Simulation summary

We ran PBEsol on ScAl2CNO (R-3m) (-1.5% uniaxial strain along [11-20]) and found that its strain energy is 2.586 meV per atom and its uniaxial stress (+ tensile, − compressive) is -4.992 GPa. When Ca4As2BrI (R-3m) is calculated with r²SCAN, the average volume per atom is 29.7 Å³/atom. We ran LDA on Bi2 Na1 O6 Ta1 (R3, no. 146) (remark: doubtful: it includes the strain energy of another functional's geometry) and found that its E_f is -2.21 eV/atom. We ran PBEsol on Mg3 O7 Zn4 (R3m, no. 160) (+2% equibiaxial strain in (0001)) and found that its frequency of the lowest Γ-point optical mode (negative values denote imaginary frequencies) is 48.19 cm^-1. We ran r²SCAN+rVV10 on Cu2MoBr6 (R-3) (remark: doubtful: the run may have ended in a false, metastable or unconverged electronic or spin state) and found that its magnetic moment is 0.42 μ_B/atom. When ZnTe (F-43m) is calculated with r²SCAN, the cell length a is 6.114 Å, the density ρ is 5.609 g/cm³, the mean distance to the closest neighbouring atom is 2.647 Å and the average distance from Zn to its 4 nearest neighbors is 2.647 Å. Experimentally, it has a = 6.101 Å (powder, X-ray diffraction) and a density of 5.7 g/cm³ (zincblende). We ran r²SCAN on Sb2 Sn1 Zn1 (I-42d, no. 122) (-0.75% equibiaxial strain in (110)) and found that its out-of-plane strain normal to (110) is 0.476 %. When Ti6AgGe (P-6m2) (on the lattice of Ti6AgSn) is calculated with PBEsol (remark: doubtful), the phonon contribution to the basal-plane electrical resistivity at 300 K is 106.7 micro-ohm cm, the phonon-induced electrical resistivity in the c direction at 300 K is 196.9 micro-ohm cm, the electron-phonon interaction constant lambda is 0.358 and the electron mean free path at 300 K is 1.950 nm. We ran r²SCAN on VTa3Nb2C3 (P3m1) and found that its E_f is -0.64 eV/atom. When Br1 I5 Na1 Rb2 Rh1 (Cm, no. 8) is calculated with PBEsol (remark: doubtful), the hole conductivity effective mass (directional harmonic mean) is 1.099 mₑ. We ran r²SCAN on ScGaAl2N4 (Pmm2) (+1% biaxial strain in the (001) plane) and found that its static k value is 9.9. When K1 Na2 P1 (Pmmn, no. 59) (+0.75% equibiaxial strain in (001)) is calculated with HSE06, the longest P bond length in the first coordination shell is 2.964 Å and the out-of-plane strain normal to (001) is -0.925 %.